V4CN3 [P3m1], -1.5% uniaxial strain along [11-20]
functional: DFT-PBE
volume: 10.9 Å³ per atom

Fe$_{2}$Co$_{3}$PtNi$_{6}$ [No. 6], +1% biaxial strain in the (010) plane
functional: DFT-PBEsol
volume: 11.0 Å³ per atom

TaNb$_{2}$TiN$_{4}$ [No. 160], on the lattice of TaNb2VN4
functional: DFT-PBEsol
density of states within about 0.2 eV of the Fermi level: 0.441 states/eV per atom

LaGaO3 [P63/mmc]
functional: DFT-PBE
density: 5.886 g/cm³
mean distance to the nearest neighbour: 2.039 Å
lattice constant a: 3.832 Å
lattice constant c: 11.39 Å
mean distance from the La site to its 6 nearest neighbours: 2.426 Å
measured: LaGaO3 (perovskite, Pnma): density = 7.208 g/cm³ (from unit-cell volume)

CoNiGeSi [No. 26], -2.25% biaxial strain in the (100) plane
functional: DFT-PBE
longest distance from Si to its first shell of neighbours: 2.756 Å
strain normal to the (100) plane: 3.858 %

CaAu5 [F-43m]
functional: DFT-PBEsol
lattice constant a: 7.720 Å
density: 14.80 g/cm³
mean distance to the nearest neighbour: 2.882 Å
shortest distance from Au to its first shell of neighbours: 2.722 Å
longest distance from Au to its first shell of neighbours: 3.343 Å
measured: a = 7.747 Å (powder)

TiCoAg$_{2}$Al$_{2}$ [No. 38]
functional: DFT-PBEsol
density of states within about 0.2 eV of the Fermi level: 0.613 states/eV per atom

TiNbAlC [No. 186]
functional: DFT (r2SCAN)
volume: 14.2 Å³ per atom

Sc$_{2}$Ge$_{2}$Se$_{5}$, ultrathin sheet, +2% biaxial strain in its plane
functional: hybrid DFT (HSE06)
theoretical smallest direct gap: 1.191 eV

Zr$_{3}$Nb$_{3}$CN$_{5}$ [No. 8]
functional: DFT-PBEsol
formation energy: -1.45 eV per atom

fluorite-type cobalt disilicide [No. 225], +2% uniaxial strain along [111]
functional: DFT-PBE
volume: 12.9 Å³ per atom
measured: unstrained CoSi2 (Fm-3m): volume = 12.87 Å³/atom (diffraction)

NaCl-type scandium monobismuthide
functional: PET-OMAD-S (machine-learned potential)
shear modulus (Hill average): 35.04 GPa
Young's modulus (Hill average): 87.70 GPa
elastic constant C11: 146.4 GPa
elastic constant C12: 15.00 GPa
elastic constant C44: 22.37 GPa

IrCu [No. 166], started as C2/m
functional: DFT-PBEsol
volume: 13.0 Å³ per atom

β-indium(II) selenide
functional: PBE+D3(BJ)
theoretical band gap: 0.36 eV
measured: band gap = 1.34 eV (as the energy of the lowest free exciton, at 17 K, by optical absorption, on a single crystal)

CrTiCN [Cm], +2.4% biaxial strain in the (001) plane
functional: WC
net magnetic moment: 0.00 μB per atom

SnWO$_{5}$ [No. 38]
functional: PET-OMat-S (machine-learned potential)
remark: without LO-TO splitting
highest zone-center phonon frequency: 862 cm⁻¹

YInB$_{2}$N$_{4}$ [No. 10]
functional: DFT-PBEsol
density: 4.450 g/cm³
mean distance to the nearest neighbour: 1.583 Å
lattice constant a: 5.337 Å
lattice constant b: 3.510 Å
lattice constant c: 6.014 Å
β of the conventional cell: 111.3 °

CuAu-ordered AlGaAs2 [P-4m2]
functional: PBE+D3(BJ)
theoretical smallest direct gap: 1.070 eV

Pt$_{2}$InP [No. 31], -2% uniaxial strain along [001]
functional: PET-OMAD-S (machine-learned potential)
energy relative to the unstrained cell: 2.544 meV/atom
uniaxial stress, positive in tension: -2.466 GPa

NaCo2F7 [C2/c, monoclinic]
functional: DFT (r2SCAN)
net magnetic moment: 0.00 μB per atom

LiNbO3-type ZnTiO3 [R3c]
functional: hybrid DFT (HSE06)
theoretical smallest direct gap: 4.539 eV
measured: ZnTiO3 (R-3): band gap = 3.06 eV

KSn$_{3}$P$_{3}$ [No. 62], -3.6% uniaxial strain along [010]
functional: DFT-PBE
longest distance from K to its first shell of neighbours: 3.443 Å
mean transverse strain: 1.521 %

YAlO3 [R-3c]
functional: SevenNet-0 (machine-learned potential)
volume: 10.4 Å³ per atom
measured: YAlO3 (P63/mmc): volume = 12.34 Å³/atom (diffraction)

LaYAl$_{2}$O$_{6}$ [No. 123], +2.25% shear strain between [110] and [001]
functional: HSE06@PBE
theoretical smallest direct gap: 5.020 eV

ordered Ge$_{1.5}$Si$_{1.5}$N$_{4}$ [No. 5]
functional: DFT-PBE
remark: doubtful
hole mass (harmonic mean over directions): 1.385 m_e

Ge2Si3 [R-3m]
functional: HSE03
theoretical band gap: 0.95 eV

Pb$_{2}$OF$_{2}$ [No. 12]
functional: DFT (LDA)
hole mass (harmonic mean over directions): 0.677 m_e

Cd$_{2}$SO [No. 123], -1% biaxial strain in the (110) plane
functional: DFT (r2SCAN)
energy relative to the unstrained cell: 1.917 meV/atom
mean in-plane stress, positive in tension: -1.873 GPa

Cs$_{4}$MnAs$_{2}$Cl$_{12}$ [No. 166], -0.75% uniaxial strain along [1-100]
functional: DFT-PBE
theoretical band gap: 1.79 eV

Mg$_{2}$Re$_{2}$O$_{7}$ [No. 227]
functional: PET-OMat-S (machine-learned potential)
shear modulus (Hill average): 70.01 GPa
Young's modulus (Hill average): 182.0 GPa
elastic constant C11: 245.3 GPa
elastic constant C12: 104.1 GPa
elastic constant C44: 69.65 GPa
Poisson's ratio (Hill average): 0.299

Cr$_{2}$AuPb$_{2}$ [No. 141]
functional: DFT-PBE
lattice constant a: 5.008 Å
lattice constant c: 18.54 Å

AlGaS$_{3}$ [No. 161]
functional: DFT-PBE
theoretical band gap: 1.39 eV